Computed values

3R-S2W (space group R3m, rhombohedral), 2D slab, 4 layers thick by PBEsol+D3(BJ)-ATM+SOC (remark: doubtful) -> electron affinity χ 4.06 eV
beta-ClCu, (10-10) surface plane, 6.6 Å thick layer by DFT-PBE -> electron affinity χ 3.99 eV
zinc-blende AlAs (space group F-43m), (110) surface, 8.1 Å film by r2SCAN+rVV10 -> electron affinity χ 4.21 eV; vs expt.: AlAs (F-43m): electron affinity = 3.5 eV (approximate value)
cubic GaP, (110) surface plane, 11.7 Å thick layer by PBEsol+D3(BJ) -> electron affinity χ 4.14 eV; vs expt.: electron affinity = 3.74 eV ((110) face, photoemission ionisation energy less the band gap)